[hybrid DFT (HSE06)] Pb5SnSe5S (space group No. 6): volume = 28.7 Å³ per atom
[vdW-DF3-opt1] AsS2 (space group No. 164): volume = 19.7 Å³ per atom
[DFT (r2SCAN)] BaSr2Zn3O6 (space group No. 5): volume = 15.7 Å³ per atom
[SCAN+rVV10] TaS2 (space group R-3m): volume = 19.8 Å³ per atom [measured: TaS2 (Fmm2): volume = 35.06 Å³/atom (diffraction)]